Computed values

orthorhombic InBAl2Sb4 (space group Pmm2), Sb_Al^{0}, 32-site supercell | DFT (PBEsol) | mean outward shift of the defect site's first shell of neighbours 0.255 Å | largest shift of a host atom 0.658 Å
orthorhombic Zn3CaO4 (space group Amm2), (010) surface, film thickness 3.9 Å | WC | work function 5.3 eV
rhombohedral Ti2CN (space group R-3m), (10-10) surface, film thickness 5.2 Å | PW91 (remark: doubtful: it includes the strain energy of another functional's geometry) | surface energy 3.7 J/m²
monoclinic HfZrO4 (space group P2/c) | DFT (PBEsol) | shortest distance between two atoms 2.048 Å
hexagonal Hg2Na (space group P6/mmm), (11-20) surface, film thickness 10.3 Å | DFT (PBE) | density of states within about 0.2 eV of the Fermi level 0.392 states/eV per atom
InGaO2 (space group P3m1), sheet, 2 layers | PBE+D3(BJ) (remark: doubtful) | work function 4.5 eV
MoVS2Te2 (space group P-6m2) | DFT (r2SCAN) | density of states within about 0.4 eV of the Fermi level 0.358 states/eV per atom | spin polarisation near the Fermi level -40.44 % | largest spin moment on one atom 0.908 μB
tetragonal FeCdMg6O8 (space group P4/mmm), Fe_Mg^{0} (site 3 of 3), 32-site supercell | DFT (PBE) | mean outward shift of the defect site's first shell of neighbours 0.067 Å | largest shift of a host atom 0.146 Å
rhombohedral InGaO3 (space group R-3), (0001) surface, film thickness 14.1 Å | DFT (PBE) | electron affinity 4.5 eV
cubic ThP (space group Pm-3m) | DFT (PBEsol) | Poisson's ratio (Hill average) 0.304 | longitudinal speed of sound in a polycrystal 4.269 km/s | transverse speed of sound in a polycrystal 2.266 km/s | elastic Debye temperature 270.9 K
LaNaO2, slab cut parallel to the (110) plane, t ≈ 8 Å, outermost La atoms replaced with Lu | HSE06@PBE | calculated smallest direct gap 3.588 eV
hexagonal BiNa3 (space group P63/mmc), (0001) surface, film thickness 4.8 Å | DFT (PBE) | ionization energy 2.8 eV
monoclinic Ta5HfN6 (space group C2/m) | DFT (PBE) | density 14.72 g/cm³ | mean distance to the nearest neighbour 2.191 Å | lattice constant a 16.23 Å | lattice constant b 3.105 Å | lattice constant c 5.514 Å | β of the conventional cell 108.5 °
Cu3Au-type MnNi3 | DFT (PBE) | magnetic moment 1.2 μB per atom; vs observed: saturation moment per atom 1.1 μB (Cu3Au type, 0 K, ordered)
ScGaO3 (space group C2/m) | DFT (LDA) | electron effective mass 0.44 electron masses
orthorhombic Cd2Mg2SeTe3 (space group Amm2), Bi_Se, 1 of 4 replaced | DFT (LDA) (remark: doubtful: it includes the strain energy of another functional's geometry) | substitution energy 2.6 eV
MgCdZn3Se5 (space group Imm2), (100) surface, 6.1 Å film | PET-OMat-S (machine-learned potential) | surface energy 0.3 J/m²
GaS (space group R-3m), sheet, 3 layers | PBE0@PBE | calculated smallest direct gap 3.320 eV; vs observed: GaS (3-layer polytype, R-3m): band gap 2.55 eV (film, room-temperature photoluminescence)
In4AlP5 (space group I-4), As substituting for P (next to 4 In), 1 in 15 | DFT (PBEsol) | substitution energy 0.1 eV
tetragonal Hf3CN2 (space group I4/mmm), (110) surface, film thickness 4.6 Å | rev-vdW-DF2 (remark: doubtful: it includes the strain energy of another functional's geometry) | surface energy 2.1 J/m²
HfTa3Se5O3 (space group Pmm2) | DFT (LDA) | density of states within about 0.4 eV of the Fermi level 0.292 states/eV per atom
orthorhombic CdBa2As2 (space group Cmc21), (100) surface, film thickness 9.1 Å | DFT (PBE) (remark: doubtful: it includes the strain energy of another functional's geometry) | surface energy 0.7 J/m²
orthorhombic TaWGe2Si2 (space group F222) | r2SCAN+rVV10 | density of states within about 0.4 eV of the Fermi level 0.341 states/eV per atom
Sc2AlInN4 (space group Cm) | PW91 (remark: doubtful: it includes the strain energy of another functional's geometry) | energy of mixing from Sc3InN4 and Al3InN4 in the C2/m structure 40.67 meV/atom